MnNiIr$_2$ in P4/mmm, no. 123 was studied in r2SCAN, where its volume equals 12.9 Å³/atom.
Within r2SCAN+U, Li$_4$V$_5$O$_8$(AsO$_4$)$_3$ in Pm, no. 6 is found to have a volume of 12.1 Å³/atom.
Within PBE, Ta3Co2SiB2 in Cmcm is found to have a volume of 12.0 Å³/atom.
Within r2SCAN+rVV10, Ra$_2$BiI in R$\bar{3}$m, no. 166 is found to have a volume of 50.3 Å³/atom.
Within r2SCAN+U, LiFe$_2$SbO$_6$ in Fdd2, no. 43 is found to have a volume of 10.8 Å³/atom.
In the lab, MnS (F-43m) shows a volume of 21.95 Å³/atom (diffraction). manganese monosulfide in P4$_2$/mnm, no. 136 was studied in r2SCAN+rVV10, where its volume equals 21.8 Å³/atom.
MnFeO$_3$ in Cm, no. 8 was studied in r2SCAN, where its volume equals 13.0 Å³/atom.
Within r2SCAN, Hg$_4$SO$_4$ in C222, no. 21 is found to have a volume of 21.7 Å³/atom.
Within r2SCAN, Ca$_2$MnCoSi$_2$ in P4/nmm, no. 129 is found to have a volume of 19.5 Å³/atom.
TaI$_3$Br in C2/m, no. 12 was studied in r2SCAN+rVV10, where its volume equals 34.7 Å³/atom.
Within PBE, Be$_2$(HSO$_4$)$_2$(SO$_4$) in P1, no. 1 is found to have a volume of 12.8 Å³/atom.
ZrTiTe in P4/nmm was studied in r2SCAN+D4, where its volume equals 23.5 Å³/atom.
MnFeCo$_4$Si$_2$ in P4/mmm, no. 123 was studied in PBE, where its volume equals 11.2 Å³/atom.
Within r2SCAN+U, Cr$_3$NF$_5$ in P1, no. 1 is found to have a volume of 12.1 Å³/atom.
Within r2SCAN+rVV10, AgCuCl4 in P-1 is found to have a volume of 22.7 Å³/atom.
Within r2SCAN+rVV10, BaSrCl$_4$ in P$\bar{6}$, no. 174 is found to have a volume of 26.8 Å³/atom.
Within PBE, LaIrAl$_4$Si$_2$ in P4/mmm, no. 123 is found to have a volume of 18.5 Å³/atom.
chlorine nitrate in P2$_1$2$_1$2$_1$, no. 19 was studied in HSE06+D3, where its volume equals 16.6 Å³/atom.
Experimentally, KInS2 (C2/c) has a volume of 27.91 Å³/atom (diffraction). Within PBE, KInS$_2$ in I$\bar{4}$2d, no. 122 is found to have a volume of 30.3 Å³/atom.
LuCo$_4$P$_3$ in P4/mmm, no. 123 was studied in PBE, where its volume equals 12.6 Å³/atom.
Within r2SCAN+U, NaFeF$_6$ in R$\bar{3}$, no. 148 is found to have a volume of 13.1 Å³/atom.
Within r2SCAN+U, Li2AlCrO4 in R-3m is found to have a volume of 8.4 Å³/atom.
RbYO$_2$ in P6$_3$/mmc, no. 194 was studied in PBE, where its volume equals 17.4 Å³/atom.
Within PBE, BaMnSbF in R-3m is found to have a volume of 26.1 Å³/atom.
Ag$_3$MnF$_6$ in C2/m, no. 12 was studied in r2SCAN+U, where its volume equals 16.0 Å³/atom.
Within r2SCAN+rVV10, (NH$_4$)$_2$B$_4$O$_7$·H$_2$O in Fdd2, no. 43 is found to have a volume of 7.7 Å³/atom.
TlYZrS$_6$ in Imm2, no. 44 was studied in r2SCAN+rVV10, where its volume equals 23.1 Å³/atom.
In the lab, BaCdO2 (Pnma) shows a volume of 16.86 Å³/atom (diffraction). BaCdO2 in Pnma was studied in r2SCAN+rVV10, where its volume equals 16.7 Å³/atom.
LiPdPb in Cmcm, no. 63 was studied in r2SCAN, where its volume equals 18.3 Å³/atom.
MnV4O5 in C2/m was studied in r2SCAN+U, where its volume equals 10.2 Å³/atom.
In experiments on LaBN2 (P-1), the volume is 12.64 Å³/atom (diffraction). Within PBE, LaBN$_2$ in Cmce, no. 64 is found to have a volume of 11.2 Å³/atom.
KMgAs in P4/nmm, no. 129 was studied in r2SCANh, where its volume equals 26.7 Å³/atom.